DFT results

Crystal, Space group, System, Functional, Remark, Result, experiment
neighborite (NaMgF₃), -, -, r²SCAN, -, length of lattice vector a 5.483 Å; unit-cell edge length b 7.622 Å; c-axis lattice parameter 5.319 Å; density ρ 3.116 g cm⁻³; avg. NN distance rNN 2.039 Å; shortest bond length from Mg to its first coordination sphere 1.979 Å, "a = 5.483, b = 7.647, c = 5.342 Å (175 K, diffraction, on the paper's own axes), density 3.058 g/cm³ (neighborite, X-ray density)"
hexagonal Sc₃CuS₃Te₂, P6̄2m, -, GGA-PBEsol, -, ΔHf -0.99 eV atom⁻¹, -
trigonal ordered Si₀.₂₅Ge₀.₇₅, P3m1, -, GGA-PBEsol, without LO-TO splitting, ω_max(Γ) 395 cm⁻¹, -
orthorhombic ZrTeO₅, Amm2, -, MACE-MPA-0 (machine-learned potential), -, ΔHf -1.96 eV atom⁻¹, -
3R-TaS₂, -, -, PET-OMAD-S (machine-learned potential), doubtful: it includes the strain energy of another functional's geometry, energy relative to the 2H phase 4.17 meV per atom, -
cubic SrScIr₄, F4̄3m, -, GGA-PBEsol, -, average volume per atom 17.5 A^3/atom, -
rhombohedral GeS, R3m, -, LDA (VWN), doubtful: it includes the strain energy of another functional's geometry, total energy with respect to the NaCl-type structure 0.04 meV per atom, -
monoclinic CuCrO₂, C2/m, "+1% biaxial strain in the (001) plane, other dimensions held", CHGNet 0.3.0 (machine-learned potential), doubtful, strain energy per atom 1.279 meV per atom; average of the two in-plane principal stresses (tension taken as positive) 1.616 GPa, -
rhombohedral Ga₄AlNAs₄, R3m, -, GFN1-xTB (tight binding), -, lowest ω_opt(Γ) (< 0 if imaginary) 32.96 cm⁻¹, -
cubic ZnCo, Pm3̄m, -, LDA, -, average volume per atom 10.9 A^3/atom, -
monoclinic HfNbIr₂O₈, C2/m, -1% uniaxial strain along [001], SCAN, -, density of electronic states g(E) within roughly 0.4 eV on either side of the Fermi level 0.270 states/eV per atom, -
orthorhombic ordered W₀.₇₅Mo₀.₂₅S₂, Pmm2, -0.8% biaxial strain in the (010) plane, PBE+D3(BJ), -, average volume per atom 17.2 A^3/atom, -
NiAs-type VS, -, -, GGA-PBEsol, -, density of electronic states g(E) within roughly 0.2 eV on either side of the Fermi level 0.701 states/eV per atom; average Fermi velocity 3.688 10⁵ m/s, -
CuAl2-type Ta2Ni, I4/mcm, -, r²SCAN+rVV10, doubtful: it includes the strain energy of another functional's geometry, ΔHf -0.24 eV atom⁻¹, -
tetragonal MnAgGe, I4/mmm, -, GGA-PBE, -, density of electronic states g(E) within roughly 0.2 eV on either side of the Fermi level 0.381 states/eV per atom; spin polarization P close to the Fermi level -1.08 %; largest single-site spin moment (m_max) 3.266 Bohr magnetons, -
tetragonal WO₃, P4/nmm, +2.25% uniaxial strain along [001], GGA-PBEsol, without LO-TO splitting, ω_max(Γ) 1039 cm⁻¹, -
orthorhombic Na₂WO₄, Cmcm, -, GGA-PBE, -, me* 0.65 m_e, -
cubic CuSe, Fm3̄m, -, vdW-DF-cx, -, density of electronic states g(E) within roughly 0.2 eV on either side of the Fermi level 0.537 states/eV per atom; average Fermi velocity 7.997 10⁵ m/s; total-energy difference E − E_P63/mmc -39.83 meV per atom, -
rhombohedral Li₃CaMnP₃, R3̄, -, GGA-PBE, -, theoretical band gap Eg 0.48 eV, -
tetragonal MgFe₂O₄, I4₁/amd, +2.4% biaxial strain in the (100) plane, r²SCAN, -, largest single-site spin moment (m_max) 4.093 Bohr magnetons, "MgFe2O4 (spinel, Fd-3m): ordered moment 2.48 μB (for Fe, Fe3+ on octahedral B site, 14 mol% Mg on A sites, neutron diffraction)"
tetragonal BaCuSF, P4/nmm, -, GGA-PBEsol, doubtful, harmonic mean of the directional hole effective masses 0.876 m_e, -
rhombohedral GaP, R3̄m, -, GGA-PBEsol, -, length of lattice vector a 3.829 Å; c-axis lattice parameter 19.07 Å; density ρ 4.143 g cm⁻³; avg. NN distance rNN 2.287 Å, GaP (F-43m): density 4.13 g/cm³ (theoretical density)
orthorhombic Mn₂FeNi₉, Cmmm, +1% biaxial strain in the (001) plane, GGA-PBEsol, -, d_max from Ni to its first coordination shell 2.521 Å; strain along the (001) plane normal -1.141 %, -
monoclinic La₂NiSnO₆, P2₁/c, -, GGA-PBE, -, length of lattice vector a 5.655 Å; unit-cell edge length b 5.821 Å; c-axis lattice parameter 9.808 Å; density ρ 6.896 g cm⁻³; avg. NN distance rNN 2.156 Å; β (conventional cell) 124.7 °, -
cubic YAg₃, Fm3̄m, on the lattice of YCd3, GGA-PBE, -, avg. NN distance rNN 3.116 Å; average distance from the Ag site to its 8 nearest neighbors 3.116 Å, -
tetragonal KLaSn₂O₆, P4/mmm, -, GGA-PBEsol, without LO-TO splitting, ω_max(Γ) 732 cm⁻¹, -
monoclinic Hf₂ZrTiO₈, P2, -, SCAN, -, theoretical band gap Eg 3.39 eV, -
trigonal Au₃PdSn₄, P3̄m1, -, revPBE, -, lowest ω_opt(Γ) (< 0 if imaginary) 37.03 cm⁻¹, -
trigonal Se, P3₁21, -, revPBE+D3(BJ), -, average volume per atom 24.0 A^3/atom, volume 27.26 Å³/atom (diffraction)
trigonal TaReS₂Te₂, P3m1, +0.75% biaxial strain in the (0001) plane, PBE+D3(BJ), -, strain along the (0001) plane normal -0.301 %, -
Sn2TiGeS4Se4, C2, on the lattice of Sn2SiGeS4Se4, GGA-PBEsol, -, harmonic mean of the directional hole effective masses 0.636 m_e, -
delafossite CuGaO₂, R3̄m, -, GGA-PBEsol, doubtful, harmonic mean of the directional hole effective masses 1.563 m_e, -